DFT results

formula & space group & case & theory & remark & result & lab value \\
\hline
GaCu3 & P6_3/mmc & - & WC & - & N(E) within ~0.4 eV of E_F 0.296 states/eV per atom & - \\
ScLuLa6 & Pmm2 & 1/1 superlattice & PBEsol & - & formation energy 0.06 eV per atom & - \\
GaAlIn4N6 & Pm & 1/1 superlattice & PBE+D3 & doubtful: the gap is so narrow that the bands may be inverted & hole effective mass (harmonic mean over directions) 0.097 m₀ & - \\
Zr2SrBaO6 & P4/mmm & - & PBE & - & theoretical bandgap 3.21 eV & - \\
BiSbSeTe2 & - & two-dimensional (2D) nanosheet, two monolayers in the same orientation, tellurium above selenium & PBEsol+D3 & doubtful & valence band maximum below the vacuum level 5.01 eV & - \\
Nb2S2TeSe & R3m & 1/1 superlattice & rev-vdW-DF2 & - & N(E) within ~0.4 eV of E_F 0.748 states/eV per atom & - \\
hcp palladium & - & - & PBEsol & - & polarization-averaged intraband plasma energy 6.634 eV; ω_p (basal plane) 6.608 eV; c-axis Drude plasma frequency 6.685 eV; direction-averaged resistivity scaling figure of merit (ρ_0λ) 4.087 10⁻¹⁶ Ω m²; basal-plane resistivity scaling figure of merit (ρ_0λ) 3.897 10⁻¹⁶ Ω m²; bulk resistivity × MFP, c direction 4.530 10⁻¹⁶ Ω m² & Pd (Fm-3m): plasma energy 5.46 eV (Drude fit by eye to infrared optical constants), plasma energy 5.67 eV (from infrared Drude fit, optical) \\
Cu2Pt2RuCoTi2 & Pmmm & 1/1 superlattice & MS2 & - & highest spin moment of any atom 1.050 μ_B & - \\
SnGeSeS & Pm & 1 + 1 superlattice & GLLB-SC & - & theoretical bandgap 0.21 eV & - \\
YLaCl6 & P-6 & - & PBE & doubtful: it includes the strain energy of another functional's geometry & formation energy -2.36 eV per atom & - \\
ZnPdHf2 & P4/mmm & - & r²SCAN & - & N(E) within ~0.4 eV of E_F 0.720 states/eV per atom & - \\
tungsten disulfide & - & two-dimensional (2D) nanosheet & SCAN & - & theoretical E_g (direct) 1.938 eV & - \\